When triclinic AgAu3Sn2S4Te2 [No. 1] is calculated with DFT-PBEsol, the volume is 26.0 Å³/atom.
When a (001)-cut slab of ScTi3 (about 9 Å thick ({0001} on the underlying hexagonal axes), with La for the outermost Sc) is calculated with v2-sregTM, the density of states within about 0.2 eV of the Fermi level is 1.194 states/eV per atom.
We ran DFT (LDA) on rhombohedral TiAlN2 [No. 166] and found that its density of states within about 0.2 eV of the Fermi level is 0.335 states/eV per atom and its mean Fermi velocity is 4.914 10⁵ m/s.
We ran DFT (r2SCAN) on the (100) surface plane of tetragonal LaPt3Sb [No. 107] (8.3 Å film) and found that its density of states within about 0.2 eV of the Fermi level is 0.585 states/eV per atom.
When Ta_Ni in fluorite-type nickel disilicide (1 in 8) is calculated with optB88-vdW, the density of states within about 0.4 eV of the Fermi level is 0.373 states/eV per atom.
We ran r²SCAN+D4 on Va_As[0] (site 4 of 6) in monoclinic ordered InP0.125As0.75Sb0.125 [No. 8] (32-atom cell, from the pure elements) (remark: doubtful: it includes the strain energy of another functional's geometry) and found that its defect formation energy is 2.57 eV.
We ran hybrid DFT (HSE06) on monoclinic FrPbSb [No. 12] and found that its calculated band gap is 0.00 eV.
Experiment gives BaY2NiO5 (Immm) a volume of 13.65 Å³/atom (diffraction). When orthorhombic BaY2NiO5 [No. 71] is calculated with DFT (r2SCAN) (remark: not the ground state), the volume is 13.6 Å³/atom.
We ran WC on an atomically thin sheet of HgGaTeI (remark: doubtful) and found that its electron affinity is 4.06 eV.
We ran SevenNet-l3i5 (machine-learned potential) on orthorhombic Cu4Bi4Hf2O8SeS3 [No. 38] and found that its energy of formation is -1.43 eV/atom.
We ran DFT-PBEsol on tetragonal Ta3W4 [No. 139] and found that its elastic constant C33 is 412.0 GPa, its elastic constant C44 is 116.4 GPa, its Poisson's ratio (Hill average) is 0.304, its longitudinal speed of sound in a polycrystal is 4.830 km/s, its transverse speed of sound in a polycrystal is 2.564 km/s and its elastic Debye temperature is 335.7 K.
When the (110) surface plane of monoclinic BiTeS [No. 12] (8.2 Å film) is calculated with DFT-PBEsol, the surface energy is 0.29 J/m2.